First-principles data

Sc3Ir3Rh3Al2Ga (Imm2) was studied in r²SCAN+SOC, where its cell volume per atom equals 14.9 Å^3/atom.
monoclinic Co1 Ru2 (C2/c, no. 15) was studied in r²SCAN+rVV10, where its net magnetization equals 0.54 μ_B/atom.
Within LDA, tetragonal B1 Ga3 P4 (P-4m2, no. 115) is found to have a cell volume per atom of 17.3 Å^3/atom.
Within r2SCAN, Sc2PbSnO6 (R3) (remark: without LO-TO splitting) is found to have a highest phonon wavenumber at q = 0 (without LO–TO splitting) of 666 1/cm.
Within PBEsol+SOC, tetragonal Cu4 Fe1 S4 (I-42m, no. 121) is found to have a net magnetization of 0.44 μ_B/atom.
Within HSE06, delta-AuSn (P63/mmc) is found to have a cell volume per atom of 23.0 Å^3/atom. Measurements on it find a volume of 22.35 Å³/atom (diffraction).
orthorhombic N3 W1 Zr2 (Immm, no. 71) was studied in r2SCAN, where its mass density equals 9.960 g/cm3, its mean nearest-neighbour (NN) spacing equals 2.223 Å, its lattice parameter a equals 3.158 Å, its unit-cell edge length b equals 4.506 Å, its unit-cell edge length c equals 9.568 Å and its average distance from the W site to its 6 nearest neighbors equals 2.247 Å.
Within HSE06, KCoO2 (P4/nmm) (+2% biaxial strain in the (001) plane) (remark: not the ground state; doubtful: two programs disagree under PBEsol; without LO-TO splitting) is found to have a highest phonon wavenumber at q = 0 (without LO–TO splitting) of 813 1/cm.
monoclinic Au4 S6 Si1 Sn1 (Cm, no. 8) was studied in r2SCAN, where its calculated E_g^dir equals 1.410 eV.
Within PET-OMAD-S (machine-learned potential), orthorhombic N2 O1 Si2 (Cmc21, no. 36) (+4.5% biaxial strain in the (001) plane) is found to have a cell volume per atom of 12.9 Å^3/atom. As measured, unstrained N2 O1 Si2 (Cmc21) has a volume of 11.76 Å³/atom (diffraction).
Within r2SCAN, hexagonal Lu2 Mg1 (P63/mmc, no. 194) is found to have a mass density of 7.640 g/cm3, a mean nearest-neighbour (NN) spacing of 3.155 Å, a lattice parameter a of 5.278 Å, a unit-cell edge length c of 6.744 Å and an average distance from the Mg site to its 11 nearest neighbors of 3.344 Å.
orthorhombic As2 Fe1 O1 (Pmc21, no. 26) (-3.6% uniaxial strain along [100], other dimensions held) was studied in r²SCAN+D3(BJ), where its net magnetization equals 0.00 μ_B/atom.
Within r2SCAN, monoclinic As1 K2 Mg2 P1 (P21/m, no. 11) (2 + 2 superlattice) is found to have a formation enthalpy of -0.83 eV per atom.
monoclinic As2 Ga1 In3 Sb2 (C2/m, no. 12) was studied in PBEsol, where its DOS near E_F (about ±0.2 eV) equals 0.471 states/eV per atom, its Hill shear modulus equals 22.15 GPa, its Hill-averaged Young's modulus equals 59.52 GPa, its ν_VRH equals 0.344, its polycrystalline P-wave velocity equals 3.640 km s⁻¹ and its polycrystalline shear wave velocity equals 1.776 km s⁻¹.
GeHfN2O (Cm) was studied in PET-MAD-S 1.6+D3(BJ) (machine-learned potential), where its frequency of the lowest Γ-point optical mode (negative values denote imaginary frequencies) equals 56.88 1/cm.
Within r2SCAN, KTaAs2 (I-42d) (+1.6% biaxial strain in the (001) plane, other dimensions held) (remark: without LO-TO splitting) is found to have a highest phonon wavenumber at q = 0 (without LO–TO splitting) of 298 1/cm.